Simulation summary

Task: estimate the GGA-PBE result for a neutral strontium vacancy defect (VSr) (18-fold site) in rhombohedral Sr5Al9 (R-3m, No. 166) (28-site supercell, μ_Sr at the Sr-rich limit).
Answer: energy of formation 1.84 eV

Task: estimate the vdW-DF2 result for tetragonal lithium selenogallate (I-42d, No. 122).
Answer: effective mass of electrons 0.24 m0

Q: What does SevenNet-l3i5 (machine-learned potential) give for indium on the aluminum site (InAl) in B2 ruthenium monoaluminide (Pm-3m, No. 221) (on 1 of 16 sublattice sites)?
A: The substitution energy E_sub is 2.15 eV.

Q: What does GGA-PBE give for a (111) film of Mg3Sc (about 8 Å thick)?
A: The vacuum work function is 3.75 eV.

Q: What does optB88-vdW give for a (100)-oriented orthorhombic barium zinc oxysulfide surface (Cmcm, No. 63) (9.8 Å slab)?
A: The valence band maximum below the vacuum level is 4.30 eV.

Task: estimate the r²SCAN result for Zn2SeTe (P-4m2).
Answer: K0 56 GPa

Task: estimate the GGA-PBEsol result for a (100)-oriented monoclinic MoRuGe2 surface (P21, No. 4) (14.7 Å slab).
Answer: vacuum work function 4.63 eV

Task: estimate the PET-OMat-S (machine-learned potential) result for a neutral carbon vacancy defect (VC) in trigonal Si2CGe (P3m1, No. 156) (vs. pure elements, 36 atoms/cell).
Answer: energy of formation -1.71 eV

In experiments on GaAlO3 (alloy, R-3c), the band gap is 6.45 eV (film, XPS energy-loss onset).
Task: estimate the GGA-PBEsol result for Si substituting for Ga in monoclinic GaAlO3 (C2/m) (25% Si).
Answer: calculated max. energy gap near EF 3.064 eV and calculated energy gap between occupied and unoccupied states 0.000 eV

Task: estimate the r2SCAN+D3(BJ) result for a 2D slab of trigonal zirconium(IV) molybdate (P-3m1, No. 164) (1L).
Answer: electron affinity (EA) 5.49 eV

Task: estimate the DFT-LDA result for arsenic on the selenium site (AsSe) in hexagonal WSSe (P-6m2, No. 187) (on 1 of 8 sublattice sites) (remark: doubtful: it includes the strain energy of another functional's geometry).
Answer: substitution energy E_sub 1.61 eV

Task: estimate the WC result for a (11-20)-oriented rhombohedral CaBaS2 surface (R-3m, No. 166) (4.2 Å slab).
Answer: electron affinity (EA) 1.63 eV

Q: What does EAM (force field) give for a (100)-oriented tetragonal FeCo2Ni surface (I-4m2, No. 119) (3.5 Å slab)?
A: The specific surface energy is 1.95 J m-2.

Q: What does GGA-PBE give for a neutral aluminum vacancy defect (VAl) (site 1 of 2) in trigonal InGa3Al2N6 (P3m1, No. 156) (vs. pure elements, 36 atoms/cell)?
A: The energy of formation is 8.32 eV.

Task: estimate the GGA-PBE result for monoclinic Cr3Se4 (C2/m, No. 12).
Answer: magnetic moment per atom 1.43 μB/atom

Q: What does r²SCAN give for NbMoS4 (P-3m1) (remark: doubtful)?
A: The density of states within about 0.4 eV of the Fermi energy is 0.342 states/eV per atom.

Q: What does PBEsol+D3(BJ) give for a (100)-oriented tetragonal KLiZnS2 surface (I-4m2, No. 119) (5.9 Å slab) (remark: doubtful: it includes the strain energy of another functional's geometry)?
A: The specific surface energy is 0.97 J m-2.

Task: estimate the GGA-PBE result for a (110)-oriented orthorhombic VGeSi surface (F222, No. 22) (4.1 Å slab).
Answer: average nearest-neighbor distance ⟨dNN⟩ 2.433 Å, separation of the film's two opposite outermost atomic planes 2.535 Å and minimum distance between any two atoms 2.154 Å

Q: What does revPBE give for δ-hafnium mononitride?
A: The density of states within about 0.4 eV of the Fermi energy is 0.311 states/eV per atom.

In the lab, FeC2N2S2 (C2/m) shows a = 10.63, b = 3.742, c = 6.168 Å (10 K, neutron powder diffraction, on the paper's own axes).
Task: estimate the rev-vdW-DF2 result for monoclinic FeC2N2S2 (C2/m, No. 12).
Answer: unit-cell edge length a 10.48 Å, lattice parameter b 3.617 Å, length of lattice vector c 6.073 Å, crystal density 2.531 g cm⁻³, average nearest-neighbor distance ⟨dNN⟩ 1.424 Å and conventional unit cell angle β 101.5 °

Task: estimate the GGA-PBE result for tetragonal CaPd2Ge2 (I4/mmm, No. 139).
Answer: formation energy per atom -0.70 eV per atom

Experimentally, YNbO4 (C2/c) has a band gap of 4.1 eV.
Task: estimate the BLYP result for monoclinic yttrium orthoniobate (P2/c, No. 13).
Answer: calculated smallest direct gap 3.758 eV

Q: What does r²SCAN give for rhombohedral HfSn3S8 (R-3m, No. 166)?
A: The calculated max. energy gap near EF is 1.018 eV and the calculated energy gap between occupied and unoccupied states is 1.018 eV.

Task: estimate the GGA-PBEsol result for the (110) surface of MnAu4 (I4/m) (13.6 Å film).
Answer: calculated band gap Eg 0.00 eV

Task: estimate the r2SCAN+rVV10 result for ZrSnS4 (C2/m).
Answer: formation energy per atom -1.16 eV per atom

Task: estimate the rev-vdW-DF2 result for Sc2Ge2Te5 (P-3m1).
Answer: calculated max. energy gap near EF 0.649 eV and calculated energy gap between occupied and unoccupied states 0.649 eV

Task: estimate the GGA-PBEsol result for monoclinic Si4GeC2Sn (Pm, No. 6).
Answer: density of states within about 0.4 eV of the Fermi energy 0.196 states/eV per atom

Task: estimate the GGA-PBEsol result for ScAl5In2N8 (P2/m).
Answer: formation energy per atom -0.99 eV per atom

When the (10-10) surface of ZnO (P63mc) is measured, the ionisation energy is 7.82 eV ((10-10) face).
Task: estimate the PBE0@PBE result for a (10-10)-oriented zinc(II) oxide surface (14.2 Å slab).
Answer: valence band maximum below the vacuum level 7.77 eV

Task: estimate the r²SCAN result for Co3Ge2Se2 (R-3m).
Answer: density of states within about 0.4 eV of the Fermi energy 0.567 states/eV per atom

Q: What does DFT-LDA give for a substitutional phosphorus impurity (PC) in a sheet of carbon (on 1 of 54 sublattice sites) (remark: doubtful)?
A: The vacuum work function is 4.57 eV.

Q: What does GGA-PBE give for InGaO3 (R3c)?
A: The formation energy per atom is -1.65 eV per atom.